Computed values

formula  symmetry  functional  volume per atom [Å3/atom]  expt.
strontium calcium titanium oxide (Sr₃CaTiO₆)  R-3c  DFT (r2SCAN)  14.3  -
actinium thorium tin selenide (Ac₂ThSnSe₃)  Cc  r²SCAN+rVV10  29.4  -
AlBBaO₄  Cm  DFT (r2SCAN)  13.5  -
potassium calcium aluminum fluoride (KCaAlF₆)  P4₂/mmc  DFT (PBE)  15.4  -
Ni2OF3  Amm2  hybrid DFT (HSE06)  11.1  -
rubidium lithium chromium oxide (RbLiCrO₄)  P6₃  DFT (PBE)  17.3  volume 16.92 Å³/atom (diffraction)
manganese titanium nitride (MnTi₃N₄)  Pm-3m  DFT (r2SCAN)  9.4  -
AsMn₂NaSe  I4mm  DFT (r2SCAN)  22.7  -
radium lead bromide (RaPbBr₄)  R-3m  vdW-DF-cx  35.8  -
calcium zinc molybdenum oxide (Ca₂ZnMoO₆)  R3  DFT (r2SCAN)  12.6  -
barium cadmium telluride (BaCdTe₂)  I4/mcm  r²SCAN+rVV10  33.1  -
Mg2ZnMoO6  R3  r²SCANh  10.4  -
Re3Te4Br  P-1  r²SCAN+rVV10  26.5  -
cobalt iron oxide (CoFe₃O₆)  P1  r²SCAN+U  10.8  -
EuYON  P4/mmm  DFT (r2SCAN)  15.3  -
disulfur dibromide  Aea2  r²SCAN+rVV10  34.4  volume 30.02 Å³/atom (diffraction)